Simulation summary

According to HSE06+D3, wulfenite (PbMoO4) (I41/a, #88) (remark: D3 may have made this false) has an elastic constant C33 of 97.7 GPa, an elastic constant C44 of 28.9 GPa and an elastic constant C66 of 41.4 GPa. As measured, PbMoO4 (I41/a) has a C33 of 95.2 GPa (single crystal, 293 K), a C44 of 26.4 GPa (single crystal, 293 K) and a C66 of 33.7 GPa (wulfenite, 298 K).
According to rVV10, Re2P (rhenium phosphide) (Pnma, #62) has an elastic constant C33 of 469 GPa, an elastic constant C44 of 196 GPa and an elastic constant C66 of 167 GPa.
According to rev-vdW-DF2, C15 ZrFe2 (Fd-3m, #227) has an elastic constant C33 of 233 GPa, an elastic constant C44 of 81.0 GPa and an elastic constant C66 of 81.0 GPa.
At the rev-vdW-DF2 level, YNi2B2C (I4/mmm) shows an elastic constant C33 of 273 GPa, an elastic constant C44 of 62.4 GPa and an elastic constant C66 of 130 GPa. Experiment gives YNi2B2C (I4/mmm) a C33 of 261 GPa (single crystal, 300 K, resonant ultrasound spectroscopy), a C44 of 64.3 GPa (77 K, ultrasonic phase method) and a C66 of 140 GPa (77 K, ultrasonic phase method).
According to BLYP, thenardite-type Cd2SiO4 has an elastic constant C33 of 236 GPa, an elastic constant C44 of 22.5 GPa and an elastic constant C66 of 32.8 GPa.
At the HSEsol level, dioptase (CuSiO3·H2O) shows an elastic constant C33 of 186 GPa, an elastic constant C44 of 46.4 GPa and an elastic constant C66 of 45.6 GPa.
At the BLYP level, bromellite (BeO) shows an elastic constant C33 of 458 GPa, an elastic constant C44 of 141 GPa and an elastic constant C66 of 160 GPa. In the lab, it shows a C33 of 494 GPa (bromellite), a C44 of 153 GPa (bromellite) and a C66 of 167 GPa (hexagonal).
At the r²SCANh level, chalcopyrite CdGeAs2 (I-42d) shows an elastic constant C33 of 85.5 GPa, an elastic constant C44 of 44.8 GPa and an elastic constant C66 of 41.5 GPa. Experiment gives it a C33 of 83.4 GPa (tetragonal, single crystal, 298 K), a C44 of 43.2 GPa (single crystal) and a C66 of 42.3 GPa (single crystal).
According to r²SCAN0, ZrGeO4 (I41/a, #88) has an elastic constant C33 of 349 GPa, an elastic constant C44 of 89.3 GPa and an elastic constant C66 of 120 GPa.
According to vdW-DF-cx, α-Co (P63/mmc, #194) has an elastic constant C33 of 459 GPa, an elastic constant C44 of 109 GPa and an elastic constant C66 of 109 GPa. As measured, it has a C33 of 358.1 GPa (hcp), a C44 of 75 GPa (single crystal, ultrasound) and a C66 of 71 GPa (hcp, 298 K).
At the BEEF-vdW level, zircon-type DyVO4 shows an elastic constant C33 of 290 GPa, an elastic constant C44 of 44.9 GPa and an elastic constant C66 of 18.8 GPa. Experimentally, it has a C66 of 15 GPa (tetragonal I4_1/amd, 298 K, Brillouin scattering).
According to B3LYP, Pb (Fm-3m, #225) has an elastic constant C33 of 47.6 GPa, an elastic constant C44 of 11.5 GPa and an elastic constant C66 of 11.5 GPa. In the lab, it shows a C44 of 14.9 GPa (fcc, single crystal, 298 K).
At the LAK level, B1 LaTe shows an elastic constant C33 of 127 GPa, an elastic constant C44 of 8.9 GPa and an elastic constant C66 of 8.9 GPa.
According to PBE0, tetragonal zircon BiVO4 (I41/amd, #141) has an elastic constant C33 of 298 GPa, an elastic constant C44 of 39.4 GPa and an elastic constant C66 of 11.3 GPa.
At the PBE0 level, GaP (gallium phosphide) shows an elastic constant C33 of 143 GPa, an elastic constant C44 of 73.4 GPa and an elastic constant C66 of 73.4 GPa. Measurements on GaP (F-43m) find a C44 of 70.33 GPa (single crystal, 300 K).
According to r²SCAN, AgAuTe4 (P2/c) has an elastic constant C33 of 76.2 GPa, an elastic constant C44 of 14.9 GPa and an elastic constant C66 of 23.1 GPa.
At the BLYP level, orthorhombic LaGaO3 (Pnma) shows an elastic constant C33 of 259 GPa, an elastic constant C44 of 81.4 GPa and an elastic constant C66 of 92.7 GPa.
At the vdW-DF-cx level, BIBO (BiB3O6) shows an elastic constant C33 of 125 GPa, an elastic constant C44 of 16.6 GPa and an elastic constant C66 of 71.0 GPa.
According to rVV10, 2H-MoSe2 (P63/mmc, #194) has an elastic constant C33 of 53.8 GPa, an elastic constant C44 of 13.7 GPa and an elastic constant C66 of 59.5 GPa. When it is measured, the C33 is 54.9 GPa (femtosecond pump-probe), the C44 is 17.75 GPa (Raman spectroscopy) and the C66 is 71 GPa (single crystal, micro-Brillouin light scattering).
At the revPBE level, Nb shows an elastic constant C33 of 238 GPa, an elastic constant C44 of 16.8 GPa and an elastic constant C66 of 16.8 GPa. Experimentally, it has a C44 of 28.7 GPa (single crystal, 300 K).
At the optB88-vdW level, chalcopyrite CuGaS2 shows an elastic constant C33 of 105 GPa, an elastic constant C44 of 47.4 GPa and an elastic constant C66 of 48.3 GPa.
At the r²SCANh level, TbB4 (terbium boride) (P4/mbm, #127) shows an elastic constant C33 of 464 GPa, an elastic constant C44 of 119 GPa and an elastic constant C66 of 143 GPa.
According to optB86b-vdW, ReB4 (rhenium boride) (P63/mmc, #194) has an elastic constant C33 of 1003 GPa, an elastic constant C44 of 170 GPa and an elastic constant C66 of 220 GPa.
According to RPBE, eskolaite (Cr2O3) has an elastic constant C33 of 304 GPa, an elastic constant C44 of 133 GPa and an elastic constant C66 of 89.6 GPa. In experiments on it, the C33 is 362 GPa (single crystal) and the C44 is 159 GPa (single crystal).
At the vdW-DF-cx level, ZnGa2O4 spinel shows an elastic constant C33 of 249 GPa, an elastic constant C44 of 109 GPa and an elastic constant C66 of 109 GPa.
According to HSEsol, Tl (P63/mmc) has an elastic constant C33 of 64.2 GPa, an elastic constant C44 of 10.2 GPa and an elastic constant C66 of 4.3 GPa. In experiments on Tl (P63/mmc), the C33 is 52.8 GPa (single crystal, 300 K), the C44 is 7.26 GPa (single crystal, 300 K, ultrasonic pulse-echo) and the C66 is 2.7 GPa (hexagonal, single crystal, 298 K).
According to r²SCAN+D4, rock-salt ZrC (Fm-3m) has an elastic constant C33 of 480 GPa, an elastic constant C44 of 166 GPa and an elastic constant C66 of 166 GPa. As measured, it has a C44 of 159.3 GPa (rock salt, single crystal).
According to r²SCAN0, skutterudite CoAs3 (Im-3, #204) has an elastic constant C33 of 293 GPa, an elastic constant C44 of 99.7 GPa and an elastic constant C66 of 99.7 GPa.
At the r²SCAN level, Si shows an elastic constant C33 of 169 GPa, an elastic constant C44 of 82.3 GPa and an elastic constant C66 of 82.3 GPa. When it is measured, the C33 is 166.1 GPa (single crystal, sample axes, axes 1 and 2 not cube axes, laser ultrasonics group velocity) and the C44 is 80.36 GPa.
At the HSE06 level, orthorhombic BeSiN2 shows an elastic constant C33 of 544 GPa, an elastic constant C44 of 168 GPa and an elastic constant C66 of 194 GPa.
At the revPBE+D3 level, orthorhombic perovskite SmScO3 shows an elastic constant C33 of 277 GPa, an elastic constant C44 of 84.1 GPa and an elastic constant C66 of 102 GPa.
At the optB88-vdW level, BaMn2P2 (I4/mmm) shows an elastic constant C33 of 90.7 GPa, an elastic constant C44 of 36.3 GPa and an elastic constant C66 of 47.0 GPa.